DFT results

Compound; Space group; System; Method; Remark; Calculated energy band gap [eV]; measured
YBiOS2; Ima2; -; HSE06; -; 2.35; -
AgZrMg; #194; -; BLYP; -; 0.00; -
Mg2Cd4TeSSe4; C2/m; -; N12; -; 0.00; -
Ir3Pd3GeSi2; #174; -; r2SCAN; -; 0.00; -
SrHg2Ge2; I4/mmm; -; rev-vdW-DF2; -; 0.00; -
InRb2CsBr4; #10; under uniaxial strain of +3.6% in the [010] direction, other dimensions fixed; optB88-vdW; -; 3.14; -
ordered MgAs0.5P3.5; #1; +1% isotropic strain within the (001) plane; PBEsol0+SOC; -; 1.64; -
Cu7Ge; #225; applied [110]–[001] shear of +1.5%; HISS+SOC; -; 0.00; -
ZnNaKTe2; #119; -; HSE06; -; 1.80; -
GaCuPdCa; #160; -; HSE06; -; 0.00; -
KMg4Sb3; R-3m; -; GW (G0W0 from HSE06); -; 1.58; -
Fe2CuAl3; P4/mmm; +1.5% uniaxial strain along [110]; HSE06; -; 0.00; -
Ni2NbSi3; #115; using the VNi2Si3 cell parameters; PBEsol; -; 0.00; -
Ga3C; #166; -; HSE06; -; 0.00; -
AuGaO3; #65; -; PBEsol; -; 1.14; -
Ba2V2Se2OF2; I4/mmm; -; r²SCAN+D3(BJ); not the ground state; 0.28; -
Zn5S2SeTe2; Cm; +1% biaxial strain in the (001) plane; GW (G0W0 from r²SCAN); -; 2.26; -
In4SSe; C2/m; -1% biaxial strain in the (001) plane; HSE06; -; 0.00; -
CsAuPbTe2; Cmme; -; HSE06; -; 1.00; -
chalcopyrite ZnGeP2; #122; -; HSE06; -; 1.87; band gap = 2.2 eV (chalcopyrite, 298 K)
LaCuSi; P63/mmc; -3% uniaxial strain along [11-20]; r2SCAN; -; 0.00; -
WSrCd2O6; #12; -; DD-RSH-CAM+SOC; -; 4.47; -
β-PbO; #57; +1% isotropic strain within the (100) plane; LDA (VWN); -; 2.01; unstrained PbO (Pbcm): band gap = 2.7 eV (at an unstated temperature)
Al6BP7; #160; -; optB86b-vdW; -; 1.09; -
ordered GaSe0.5S0.5; #156; uniaxial [1-100] strain of +1.5%; vdW-DF2; -; 0.29; -
Pt2Ti2GeSi; #115; +1.2% isotropic strain within the (001) plane; TPSS; -; 0.83; -
Ti2LaBaO6; #123; -; LDA; -; 0.00; -
ScNbMoGa; P4mm; +1% biaxial strain in the (110) plane; PBEsol; -; 0.00; -
Pb2Zn3CdO6; C2; -; evGW0@r²SCAN; -; 2.43; -
Sr2Ni2Ru2Si3Ge; C2; +0.75% biaxial strain in the (001) plane; r²SCAN+rVV10; -; 0.00; -
Sr2Ba2P2O; #139; -; r2SCAN; -; 0.93; -
Sc3AlN4; C2/m; +1.5% biaxial strain in the (001) plane, other dimensions held; B3LYP; -; 1.80; -